Computed values

compound; symmetry; case; lab value; theory; remark; result
YInGeSiO7; P1; -; -; GGA-PBE; -; volume 13.4 Å^3/atom
inverse perovskite Sr3NSb; -; -; -; GGA-PBE; without LO-TO splitting; highest-frequency Γ mode without LO–TO splitting 234 1/cm
cubic BaFeO3; Pm-3m; non-spin-polarized; BaFeO3 (R3m): volume 13.08 Å³/atom (293 K, diffraction); GGA-PBE; -; volume 12.1 Å^3/atom
BiTe; Fm-3m; -; volume 33.85 Å³/atom (diffraction); GFN1-xTB (tight binding); -; volume 30.5 Å^3/atom
hexagonal K5CuS3; P-62m; -; -; PET-MAD-S 1.6+D3(BJ) (machine-learned potential); -; volume 30.7 Å^3/atom
tetragonal ordered Sc0.5Ga0.5N; P4/mmm; lattice parameters set to ScInN2 values; -; rSCAN; -; calculated energy gap 0.00 eV
rhombohedral Hf2Zr2C3N; R-3m; -2.4% (0001) biaxial strain; -; GGA-PBEsol; -; "lattice parameter along the a axis 3.187 angstrom; c-axis lattice parameter 32.38 angstrom; density ρ 10.31 g/cc; mean NN distance 2.254 angstrom; shortest C–X distance (X in the first shell) 2.223 angstrom; longest C bond length in the first coordination shell 2.333 angstrom"
orthorhombic InGaSTe; Pmn21; -1.5% uniaxial strain parallel to [100]; -; PET-OMAD-S (machine-learned potential); -; volume 25.2 Å^3/atom
Pb2ZnO3; C2/m; -; -; r2SCAN meta-GGA; -; effective mass of electrons 0.70 m0
orthorhombic HfTa3; Cmmm; under uniaxial strain of +3% in the [001] direction, other dimensions fixed; -; GGA-PBEsol; -; "near-Fermi-level density of states (DOS, window half-width ≈ 0.2 eV) 1.528 states/eV per atom; strain energy Es 12.96 meV/atom; uniaxial stress (tension positive) 7.422 GPa"
rhombohedral YSc3InN5; R3m; -; -; SevenNet-0 (machine-learned potential); -; volume 12.4 Å^3/atom
trigonal MoReS3Se; P3m1; -; -; GGA-PBEsol; doubtful: it includes the strain energy of another functional's geometry; formation enthalpy -0.62 eV/atom
orthorhombic Zr2VRu3Si3; Amm2; -4.5% uniaxial strain parallel to [100]; -; PET-OMat-S (machine-learned potential); -; volume 15.1 Å^3/atom
alpha′-NaV2O5; -; -; volume 12.12 Å³/atom (diffraction); GGA-PBEsol; -; volume 12.3 Å^3/atom
C15 TaCo2; -; -; -; GGA-PBE; -; net magnetic moment μ 0.23 μB/atom
cubic Sr2HfTiO6; Fm-3m; under uniaxial strain of -3.6% in the [001] direction, other dimensions fixed; -; GGA-PBE; -; "mean NN distance 2.120 angstrom; shortest Ti–X distance (X in the first shell) 1.888 angstrom; longest Ti bond length in the first coordination shell 1.976 angstrom"
trigonal lithium aluminum disulfide; P3m1; -; -; SevenNet-l3i5 (machine-learned potential); -; C44 7.07 GPa
Cu; Fm-3m; -; volume 11.81 Å³/atom (diffraction); GGA-PBE; -; volume 12.0 Å^3/atom
tetragonal ordered Ge0.2Si0.8C; I-4m2; +2.4% (001) biaxial strain; -; GGA-PBE; -; effective mass of electrons 0.34 m0
IrCu2Al6; P2/m; -; -; PET-OMAD-S (machine-learned potential); -; formation enthalpy -0.25 eV/atom
PbCl2-type calcium difluoride; -; -; CaF2 (Fm-3m): volume 13.50 Å³/atom (100 K, diffraction); GGA-PBEsol; -; volume 12.2 Å^3/atom
tetragonal CdNi2O4; I41/a; -; -; PET-OMat-S (machine-learned potential); -; lowest Γ-point phonon frequency excluding acoustic modes (imaginary reported as negative) 110.5 1/cm
HfNb2N3; I4/mmm; +1% biaxial strain in the (110) plane; -; MACE-MPA-0 (machine-learned potential); -; volume 11.5 Å^3/atom
tetragonal ordered Cd0.25Hg0.75I2; P-42m; -; -; HSE06@PBE; -; calculated minimum direct energy gap 2.136 eV
NiHgF3; Pm-3m; no spin; -; GGA-PBE; doubtful: it includes the strain energy of another functional's geometry; total energy relative to the FM-initialised calculation 481.8 meV per Ni atom
PtCoPd; P3m1; -; -; WC; -; net magnetic moment μ 0.87 μB/atom
ordered Ge0.5Sn0.5Se2; -; isolated sheet; -; GGA-PBE; -; "lattice parameter along the a axis 3.757 angstrom; lattice parameter b 6.508 angstrom; mean NN distance 2.628 angstrom; thickness t measured between outermost atomic centres 3.142 angstrom; shortest Sn–X distance (X in the first shell) 2.719 angstrom; longest Sn bond length in the first coordination shell 2.727 angstrom"
trigonal ordered Si0.5Ge0.5; P-3m1; (0001) plane strained biaxially by +2.4%, remaining dimensions unchanged; Si0.5Ge0.5 (diamond-type random alloy, Fd-3m): highest zone-centre phonon 490 cm⁻¹ (film, 300 K, Raman scattering); Tersoff (force field); without LO-TO splitting; highest-frequency Γ mode without LO–TO splitting 494 1/cm
orthorhombic PdNi5Sn2; Pmm2; -; -; GGA-PBE; -; near-Fermi-level density of states (DOS, window half-width ≈ 0.2 eV) 0.654 states/eV per atom
Sn2SSe; Pmn21; -1% biaxial strain in the (010) plane; -; DFT-LDA; -; "strain energy Es 1.484 meV/atom; average in-plane stress (tensile positive) -1.006 GPa"
monoclinic CrVPt2Cd2; Cm; -; -; r2SCAN meta-GGA; -; "near-Fermi-level density of states (DOS, window half-width ≈ 0.4 eV) 0.715 states/eV per atom; largest atomic spin magnetic moment 3.604 μB"
tetragonal In2AlN3; I-4m2; lattice parameters set to Ga2AlN3 values; -; PBEsol0; -; calculated minimum direct energy gap 2.951 eV